Task: estimate the DFT-PBEsol result for the (11-20) surface of Li2Nb2Se3S (space group P3m1) (6.9 Å film).
Answer: ionisation energy 4.07 eV

Q: What does r2SCAN+D3(BJ) give for a F6 Ge1 Li1 Rb1(112̄0) slab (space group P312, trigonal) (t_film = 7.8 Å)?
A: The ionisation energy is 7.21 eV.

Q: What does HSE12 give for a CmCl₃(101̄0) slab (space group P6₃/m, hexagonal) (t_film = 12.7 Å)?
A: The ionisation energy is 8.81 eV.

Q: What does hybrid DFT (HSE06) give for an Ag1 Rb2 S4 Ta1(010) slab (space group Fddd, orthorhombic) (t_film = 13.5 Å)?
A: The ionisation energy is 5.43 eV.

Q: What does DFT (r2SCAN) give for a neutral vacancy on the selenium sublattice in a sheet of Bi1 Br1 Se1 (36-site supercell) (remark: doubtful)?
A: The ionisation energy is 5.66 eV.

Task: estimate the DFT-PBEsol result for a Pb4 S4 Se1 Sn1(010) slab (space group Cm, monoclinic) (t_film = 8.4 Å).
Answer: ionisation energy 4.47 eV

Q: What does DFT-PBEsol give for a Li1 O4 Rb1 W1(100) slab (space group I4̄, tetragonal) (t_film = 14.4 Å)?
A: The ionisation energy is 6.91 eV.

Task: estimate the HISS result for the (11-20) surface of K2SiH6 (space group P-3m1) (7.9 Å film).
Answer: ionisation energy 4.76 eV

Q: What does DFT-PBEsol give for a Ge1 Mg2 O4(001) slab (space group Fddd, orthorhombic) (t_film = 8.1 Å)?
A: The ionisation energy is 6.71 eV.

Task: estimate the DFT (LDA) result for a 2D slab of F1 Ga1 S1 (space group Pnnm, orthorhombic) (3 layers thick).
Answer: ionisation energy 8.64 eV

Q: What does DFT (LDA) give for a sheet of BSe?
A: The ionisation energy is 5.90 eV.

Task: estimate the optB88-vdW result for a S2 Zr1(100) slab (space group P2₁/m, monoclinic) (t_film = 14.4 Å).
Answer: ionisation energy 6.27 eV
In the lab, S2 Zr1 (P-3m1) shows an ionisation energy of 6.9 eV (single crystal, (001) face, photoemission threshold).